Simulation summary

Task: estimate the DFT-HSE06 result for diamond-cubic Ge [Fd-3m].
Answer: highest zone-center phonon frequency with LO-TO splitting 303 cm⁻¹
In the lab, Ge (Fd-3m) shows a zone-centre LO phonon of 301 cm⁻¹ (diamond, 298 K).

Q: What does r2SCANh give for erbium monosilicide [No. 63]?
A: The unit-cell edge length a is 4.218 Å, the unit-cell edge length b is 10.404 Å and the unit cell dimension c is 3.779 Å.
Experimentally, ErSi (Cmcm) has a = 4.195, b = 10.353, c = 3.779 Å (diffraction, on the paper's own axes).

Task: estimate the LAK result for Y2Mo4O15 [P21/c].
Answer: theoretical lowest direct bandgap 3.88 eV

Q: What does optB88-vdW give for HoPt₃ [No. 221]?
A: The E_form is -1.1 eV atom⁻¹.

Task: estimate the vdW-DF3-opt2 result for monazite-type lead chromate.
Answer: unit-cell edge length a 6.808 Å, unit-cell edge length b 7.441 Å, unit cell dimension c 8.729 Å and lattice angle β 127.28 degrees
Experimentally, it has b = 7.41, c = 6.779 Å (monazite-type monoclinic, 300 K, P21/n setting, powder XRD, on the paper's own axes).

Task: estimate the RPBE result for Co₃Al₂Si₃O₁₂ garnet.
Answer: V/N 10 Å3/atom
In the lab, Co3Al2Si3O12 (Ia-3d) shows a volume of 9.40 Å³/atom (diffraction).

Q: What does B3LYP give for SrHI₃O₉ [No. 14]?
A: The V/N is 16 Å3/atom.

Task: estimate the r2SCANh result for zinc-blende gallium arsenide [No. 216].
Answer: theoretical bandgap energy 1.5 eV
In the lab, GaAs (F-43m) shows a band gap of 1.42 eV (cubic, direct).